Computed values

With r2SCAN meta-GGA, we obtain for H2 Pd1 Ra1 (P3₁21, trigonal) a crystal density of 7.88 g/cc and an atomisation energy per atom of 3.08 eV per atom.
Calculations on Cu1 Ga1 Ge1 Pt4 (P4/mmm, tetragonal) with r2SCAN meta-GGA yield a net magnetic moment μ of 0.00 Bohr magnetons per atom.
Calculations on Cl3 Cu1 Mg1 (R3̄c, rhombohedral) with r2SCAN meta-GGA yield a formation energy per atom of -1.48 eV per atom.
With rev-vdW-DF2, we obtain for Br2 I4 Pb3 (R3̄m, rhombohedral) a net magnetic moment μ of 0.00 Bohr magnetons per atom.
Calculations on KGe2SbTe4 (C2/m) with r²SCAN+rVV10 yield a net magnetic moment μ of 0.00 Bohr magnetons per atom.
With r²SCAN with spin-orbit coupling, we obtain for As2 Se2 Te1 (R3̄m, rhombohedral) (temperature: 600, doping: 20) a conductivity effective mass at an electron concentration of 10²⁰ cm⁻³ and 600 K of 0.17 m_e, a maximum n-type power factor at 600 K (τ = 10 fs) of 67.1 μW/(cm K²), a peak thermoelectric power factor (PF) for electrons along the most favorable axis at 600 K with a constant relaxation time of 10 fs of 85.1 μW/(cm K²), an inertial (conductivity) effective mass at 600 K with 10²⁰ holes/cm³ of 0.22 m_e, a (S²σ)_max for hole doping (CRTA, τ = 10 fs, T = 600 K) of 47.0 μW/(cm K²) and a doping-optimized p-type power factor along the most favorable axis at 600 K for a 10 fs scattering time of 53.4 μW/(cm K²).
Calculations on Be2SiS4 (Pmn21) with r2SCAN meta-GGA yield a crystal density of 2.39 g/cc and an atomisation energy per atom of 4.42 eV per atom.
Calculations on CaMnZnP2 (P21/m) with r2SCAN meta-GGA yield a highest hole effective mass in any crystal direction of 1.78 m_e, a vertical energy spacing from the valence band edge to the next band below of 0.13 eV, a smallest vertical gap to the next band up among states near the conduction band edge of 0.00 eV and a closest approach in energy of the top valence band to the next lower band around the VBM of 0.05 eV.
With r2SCAN meta-GGA, we obtain for Al6 Fe2 Na1 Si3 (P6/mmm, hexagonal) a net magnetic moment μ of 0.00 Bohr magnetons per atom.
With r²SCAN+rVV10, we obtain for K2SeS2 (Cmc21) a formation energy per atom of -0.97 eV per atom.
With HSE06 hybrid DFT, we obtain for Cd1 Na2 O4 Si1 (Pmn2₁, orthorhombic) a calculated band gap E_g of 4.00 eV.
With DFT (PBEsol), we obtain for Be2 F5 Rb1 (P31m, trigonal) a cell volume per atom of 13.8 Å³/atom. Experiment gives Be2 F5 Rb1 (P1) a volume of 14.31 Å³/atom (diffraction).
With HSE06 hybrid DFT, we obtain for cubic perovskite CsCaF₃ (Pm3̄m, cubic) a cell volume per atom of 18.8 Å³/atom.
With HSE06 hybrid DFT, we obtain for K₂MgMo₂O₈·2H₂O (P1̄, triclinic) a calculated direct band gap of 5.96 eV.
With HSE06 hybrid DFT, we obtain for B1 RbH a formation energy per atom of -0.18 eV per atom. Experiment gives it a formation enthalpy of -0.271 eV/atom (single crystal, 298 K).
With HSE06 hybrid DFT, we obtain for H3 In3 P4 (P6₃mc, hexagonal) a formation energy per atom of -0.16 eV per atom.
Calculations on Ag3 C6 In1 N6 (P3̄1m, trigonal) with r²SCAN, of the electrons alone, at long wavelengths yield a refractive index of 1.748 and a double refraction of 0.008.
Calculations on Cu1 Sb2 Sr1 (P4/nmm, tetragonal) with r2SCAN meta-GGA yield a cell volume per atom of 26.4 Å³/atom.
With r2SCAN meta-GGA, we obtain for Ba3 O2 Te1 (Immm, orthorhombic) a net magnetic moment μ of 0.00 Bohr magnetons per atom.
Calculations on Rb2Ca(TeO3)2 (R-3m) with r2SCAN meta-GGA yield a cell volume per atom of 19.4 Å³/atom.
Calculations on N7 P4 Rb1 (Pnma, orthorhombic) with r2SCAN meta-GGA yield a formation energy per atom of -0.64 eV per atom.
With DFT (PBEsol), we obtain for Fe2 Li1 P2 (I4/mmm, tetragonal) a cell volume per atom of 12.3 Å³/atom.
Calculations on K2Tl2SiTe4 (C2/c) with r2SCAN meta-GGA yield a calculated band gap E_g of 1.82 eV.
Calculations on Ba2 O8 Pt3 (R3̄m, rhombohedral) with r2SCAN meta-GGA yield a cell volume per atom of 15.6 Å³/atom.
Calculations on cubic CoO (Fm3̄m, cubic) with HSE06 hybrid DFT yield a calculated direct band gap of 4.24 eV and a crystal density of 6.48 g/cc. Measurements on it find a density of 6.45 g/cm³ (fcc).
With optB86b-vdW, we obtain for K2SnI2F2 (I4/mmm) a crystal density of 3.97 g/cc and a signed distance to the hull of all other phases (positive above) of 68 meV per atom.
With r²SCAN+rVV10, we obtain for KGe5P7 (Pmc21) a static relative permittivity of 8.3.
With r2SCAN meta-GGA, we obtain for ZnGa2SiN4 (I-42m) a calculated direct band gap of 3.00 eV.
Calculations on Ir3 Rh6 Ti1 (C2/m, monoclinic) with PBEsol, quasi-harmonic to first order yield a PBEsol coefficient of linear thermal expansion (CLTE) at 300 K, averaged over the three axes of 7.7 ppm/°C, a linear thermal expansivity α averaged from 300 K to 1000 K using the PBEsol functional of 8.2 ppm/°C, an average Grüneisen parameter at 300 K (PBEsol) of 2.38 and a PBEsol thermal pressure coefficient at 300 K of 6.95 MPa/K.
Calculations on Al1 Hg2 P1 Se2 (Cc, monoclinic) with a calculation of effective masses (r²SCAN on HSE06's structure, without spin-orbit coupling) yield a minimum eigenvalue of the hole effective-mass tensor of 0.26 m_e, a highest hole effective mass in any crystal direction of 1.35 m_e, a vertical energy spacing from the valence band edge to the next band below of 0.10 eV, a smallest vertical gap to the next band up among states near the conduction band edge of 0.87 eV, a closest approach in energy of the top valence band to the next lower band around the VBM of 0.03 eV and an average effective mass of the heavier carrier (r2SCAN) of 0.54 m_e.
With r2SCAN meta-GGA, we obtain for Ir3 Pt1 Tc2 (Amm2, orthorhombic) a net magnetic moment μ of 0.00 Bohr magnetons per atom.
With DFT (PBEsol), we obtain for Au1 Sc2 (Pnma, orthorhombic) a crystal density of 7.68 g/cc and a total density of states (TDOS) at E_F of 0.80 per eV per atom.